Simulation summary

Compound	Symmetry	Case	Method	Cell volume per atom [Å3/atom]	experiment
NbTa intermetallic	Pm-3m	-	DFT-r2SCAN	18.0	-
NiCuAl intermetallic	I4mm	-	BLYP	12.7	-
zinc-blende SiGe	-	-2.4% biaxial strain in the (001) plane	GFN1-xTB (tight binding)	22.6	-
hcp silver	-	+3% uniaxial strain along [1-100]	CHGNet 0.3.0 (machine-learned potential)	18.1	unstrained Ag (P63/mmc): volume = 17.81 Å³/atom (diffraction)
silver copper germanide (AgCuGe2)	P-3m1	-	DFT-PBEsol	17.0	-
2H-tin disulfide	P-3m1	-	DFT (LDA)	21.4	-
aluminum gallium arsenide (Al3GaAs4)	P-43m	-	DFT-PBE	23.7	-
cadmium magnesium sulfide (CdMgS2)	P3m1	-	DFT (LDA)	22.8	-
delafossite silver indium oxide	R-3m	at 20 GPa	DFT-PBEsol	12.9	AgInO2 (R-3m) at ambient pressure: volume = 14.63 Å³/atom (diffraction)
silver zinc nitride (AgZnN)	F-43m	-	MACE-MPA-0 (machine-learned potential)	13.8	-
rock-salt RbI	Fm-3m	-	DFT-PBEsol	48.7	volume = 49.21 Å³/atom (diffraction)
ScAlN2	P-4m2	-	DFT-PBEsol	12.3	-